First-principles data

According to r2SCAN+rVV10, In36RuTe17Se18 [#8] has a largest atomic moment of 1.55 μB, a magnetisation of 0.00 T and a lead of parallel spins over the best other order of -1 meV per magnetic atom. According to the study of adsorption in HSE06 (starting from r2SCAN+rVV10's structures), the (101) face of AgCuHgSnTe4 [#82] (remark: on one of two sides that nearly tie) has an adsorption energy of S by HSE06 of 0.20 eV and an adsorption energy of O less that of S by HSE06 of 1.51 eV. At the r2SCAN level, Fe8Co2Si [R-3m] shows a shear modulus of 87 GPa and a Young's modulus of 224 GPa. According to r2SCAN, ScIrIn5 [#123] has a density of 8.78 g/cm³, an energy above competing phases of -11 meV/atom, a cohesive energy of 3.70 eV/atom and a states at Fermi level of 0.32 per eV per atom. At the r2SCAN level, interstitial Zn in Ti5VC5 [#12] shows a binding energy of one added Zn atom of -3.28 eV, a voltage for one added Zn atom of -1.64 V, a volume that one added Zn atom takes up of 11.3 Å³ and a change of the cell's net moment with one Zn atom added of 0.00 μB. At the r2SCAN level, Y8Sc23CrO48 [#3] shows a volume of 12.6 Å³ per atom. At the r2SCAN level, Ba7Sn(BO3)6 [#148] shows a net magnetic moment of 0.00 μB per atom. At the band alignment (HSE06, as a correction to r2SCAN+U+rVV10) level, the (010) surface of Gd2Mo3O12 [C2/c] (remark: about 0.6 eV less on a face of like energy) shows a barrier for electrons from GaAs by HSE06 at the most stable face of -0.22 eV and a limiting barrier from GaAs by HSE06 of -0.22 eV. At the an estimate of Ce³⁺'s light (r2SCAN+U ΔSCF and a learned potential's force constants) level, tetragonal perovskite SrHfO3 shows an estimated Stokes shift of Ce³⁺ of 0.23 eV and an estimated width of each of Ce³⁺'s two emission bands at 300 K of 190 meV. At the PBEsol level, wurtzite-stannite Cu2MgSiSe4 (compare: mixture) shows a band gap in PBEsol of 0.86 eV. At the r2SCAN+rVV10 level, the (010) face of LiScSiO4 [#62] shows a surface energy of 1.30 J/m². At the r2SCAN level, YTa3C4 [#65] shows a bulk modulus of 278 GPa. At the r2SCAN level, the (111) face of NiIr3 [#139] shows a surface energy of 2.67 J/m². According to r2SCANh, Mg15ZnS16 [#229] has a calculated band gap of 3.28 eV. According to r2SCAN, Rh6TlSb4 [P-6m2] has a net magnetic moment of 0.00 μB per atom. According to r2SCAN+rVV10, ZrIn31Sn16S16 [#3] has a density of 5.18 g/cm³, an energy above competing phases of 119 meV/atom, a cohesive energy of 3.30 eV/atom and a states at Fermi level of 0.01 per eV per atom. According to r2SCAN, the (104) face of Co3CuAl4 [#123] has a work function of 4.84 eV. According to r2SCAN, Sc4NiAg3 [#123] has a formation energy of -0.30 eV per atom. At the r2SCAN+rVV10 level, the (001) face of 1T'-MoTe2 shows a surface energy of 0.18 J/m². According to HSE06, WSiO5 [C2/c] has a net magnetic moment of 0.00 μB per atom. At the r2SCAN+rVV10 level, a neutral Pd vacancy in half-Heusler TiPdSn [#216] shows a change of the net moment by a vacancy of 0.00 μB. At the r2SCAN level, the (201) surface of Ti6InBi [Pm-3] shows a work function of 3.96 eV. At the PBEsol level, the (332) face of Zr2Si [#140] shows a work function of 3.96 eV. At the r2SCAN level, the (001) face of VNi6Ge [#123] (no spin) shows a surface energy of 1.75 J/m². At the r2SCAN+rVV10 level, Ca4Sb2Te [#227] shows a net magnetic moment of 0.00 μB per atom. At the the study of a defect (r2SCAN+rVV10, against HSE06's band edges) level, interstitial Ag in Bi2S3 [#62] shows a defect's formation energy in mid-gap, under the growth that favours it of 0.31 eV and an interstitial's formation energy in mid-gap, from its element of 0.31 eV. At the r2SCAN+rVV10 level, Nb5In2 [#12] shows a density of 8.75 g/cm³, an energy above competing phases of 56 meV/atom, a cohesive energy of 5.64 eV/atom and a states at Fermi level of 0.87 per eV per atom. At the PBEsol level, Zr5GaSn3 [#193] shows a formation energy of -0.73 eV per atom. According to r2SCAN+U, Bi2CoMnO6 [#15] has a formation energy of -1.51 eV per atom. According to r2SCAN+rVV10, Ba4HfTi3O12 [#107] has a net magnetic moment of 0.00 μB per atom. At the r2SCAN+rVV10 level, the (10-12) surface of Zr5Sn3O [P63/mcm] shows a surface energy of 1.66 J/m². At the HSE06 level, ZnTe [#181] shows a calculated least direct gap of 1.43 eV and a calculated band gap with spin-orbit coupling of 1.27 eV. Experiment gives ZnTe (F-43m) a band gap of 2.26 eV. Experiment gives ZnTe (zinc blende, F-43m) a band gap of 2.25 eV.